First-principles data

compound; space group; case; theory; remark; result; observed
Mg3Se2Te; Immm; -2% (010) biaxial strain; PET-OMat-S (machine-learned potential); -; volume 22.2 Å³/atom; -
Cd2Mg3S3Se2; Imm2; -1.6% (010) biaxial strain; r2SCAN; -; mean electron mass 0.22 m_e; -
B2 MnPd; -; -2% (111) biaxial strain; PBEsol; not the ground state; "density of states within about 0.2 eV of the Fermi level 0.600 states/eV per atom; spin polarisation near the Fermi level -56.75 %; largest spin moment on one atom 3.897 μB; energy relative to the unstrained cell 11.80 meV/atom; mean in-plane stress, positive in tension -6.637 GPa"; unstrained MnPd (P4/mmm): ordered moment = 4.4 μB (for Mn, neutron diffraction)
Ni2Pd2Au3In2 intermetallic; P-1; P-1 configuration, 57% heteroatomic pairs; SG4; -; density of states within about 0.4 eV of the Fermi level 0.548 states/eV per atom; -
NaLiZnO2; P3m1; -; LDA; -; mean electron mass 0.29 m_e; -
iron niobium sulfide (FeNb2S6); Cm; +1.6% strain along [010], no Poisson relaxation; r2SCAN+rVV10; doubtful; hole mass (harmonic mean over directions) 2.261 m_e; -
cubic BaO3Zr; Pm-3m; -; PBEsol; -; "density 6.285 g/cm³; mean distance to the nearest neighbour 2.264 Å; lattice constant a 4.181 Å; mean distance from the Zr site to its 6 nearest neighbours 2.090 Å"; density = 6.24 g/cm³ (cubic perovskite), a = 4.192 Å (cubic perovskite, powder, 300 K, X-ray diffraction)
L10 AuCu; P4/mmm; -; PBEsol; -; "lattice constant a 2.782 Å; lattice constant c 3.674 Å; density 15.21 g/cm³; mean distance to the nearest neighbour 2.692 Å"; "a = 2.8, c = 3.67 Å (diffraction); AuCu (tetra-auricupride, P4/mmm): density = 15.03 g/cm³"
scandium titanium germanide (Sc2TiGe); Cmcm; -; r2SCAN; -; "longitudinal speed of sound in a polycrystal 5.728 km/s; transverse speed of sound in a polycrystal 3.244 km/s; elastic Debye temperature 399.7 K"; -
Sr2CdZnO2S2; P3m1; -; r2SCAN+rVV10; -; "elastic constant C13 50.13 GPa; elastic constant C33 93.13 GPa; elastic constant C44 32.22 GPa; Poisson's ratio (Hill average) 0.312; longitudinal speed of sound in a polycrystal 4.867 km/s; transverse speed of sound in a polycrystal 2.543 km/s"; -
K2FeSe2O6; R-3m; -; PBEsol; -; net moment 0.36 μB/atom; -
Ti2Mo8AlNi intermetallic; P-1; external pressure of 3 GPa; PBEsol; -; density of states within about 0.4 eV of the Fermi level 0.958 states/eV per atom; -
ordered HfS1.5Te0.5; P3m1; -; rVV10; -; energy of formation -1.45 eV/atom; -
WAg5Zn4; P4/mmm; -; PET-OMat-S (machine-learned potential); without LO-TO splitting; top optical phonon 173 cm-1; -
rubidium lithium chromium oxide (RbLiCrO4); P6_3; -; AM05; -; energy of formation -2.10 eV/atom; -
N; P2_1; external pressure of 4 GPa; PBEsol+D3(BJ); -; calculated band gap 6.05 eV; N2 (Pa-3): optical gap = 8.5 eV (film, 6 K, VUV absorption)
Zr2IrRu3 intermetallic; R-3m; +1.5% (0001) biaxial strain; PET-OMAD-S (machine-learned potential); -; volume 16.4 Å³/atom; -
Ca2LaPt2PdPb3; Amm2; -; PBEsol; without LO-TO splitting; top optical phonon 183 cm-1; -
Ti2Ni6B; Fm-3m; -; MACE-MPA-0 (machine-learned potential); -; "longitudinal speed of sound in a polycrystal 5.465 km/s; transverse speed of sound in a polycrystal 1.935 km/s; elastic Debye temperature 292.0 K"; -
NiAs-type TeTi; -; external pressure of 3 GPa; LDA; -; volume 19.5 Å³/atom; TeTi (P63/mmc) at ambient pressure: volume = 20.34 Å³/atom (diffraction)
Mg2ScPd9 intermetallic; R-3m; external pressure of 12 GPa; PBEsol; -; density of states within about 0.4 eV of the Fermi level 0.612 states/eV per atom; -
rubidium lanthanum selenide (RbLaSe2); R-3m; -; rMGGAC; -; hole mass (harmonic mean over directions) 0.730 m_e; -
Pb4SeSnTe4; I4/mmm; -; r2SCAN; -; hole mass (harmonic mean over directions) 0.112 m_e; -
C11H7N; P21; +2.25% biaxial strain in the (001) plane; r2SCAN+D3(BJ); -; longest distance from H to its first shell of neighbours 1.085 Å; -
quaternary Heusler CoFeGaMn; F-43m; -; r2SCAN; -; "density of states within about 0.2 eV of the Fermi level 1.181 states/eV per atom; mean Fermi velocity 2.229 10⁵ m/s; spin polarisation near the Fermi level -60.17 %; largest spin moment on one atom 3.014 μB"; -
TaFeNi2; Amm2; -; PET-OMat-S (machine-learned potential); without LO-TO splitting; top optical phonon 272 cm-1; -
Cs2KGaF6; Fm-3m; -; HSE06; -; mean electron mass 0.47 m_e; -
TaCo intermetallic; P4/mmm; -; PBEsol; -; bulk modulus 244 GPa; -
lead telluride (PbTe); P6_3/mmc; -; PBEsol0; -; "calculated smallest direct gap 1.017 eV; median energy of the optical transitions 3.252 eV"; PbTe (rocksalt, Fm-3m): smallest direct gap = 0.32 eV (300 K, direct)
magnesium tin oxide (MgSn3O4); I4mm; using the CdSn3O4 cell parameters; r2SCAN+D3(BJ); -; "mean distance to the nearest neighbour 2.070 Å; mean distance from the Mg site to its 4 nearest neighbours 1.994 Å"; -
Au2CuS4Sb; I-42m; using the Ag2CuSbS4 cell parameters; r2SCAN; -; "mean distance to the nearest neighbour 2.377 Å; mean distance from the Au site to its 4 nearest neighbours 2.505 Å"; -
Ba3GeO; Pm-3m; -; mTASK; -; calculated smallest direct gap 0.288 eV; Ba3GeO (Pnma): optical gap = 0.58 eV (at an unstated temperature, by diffuse reflectance, on a polycrystal)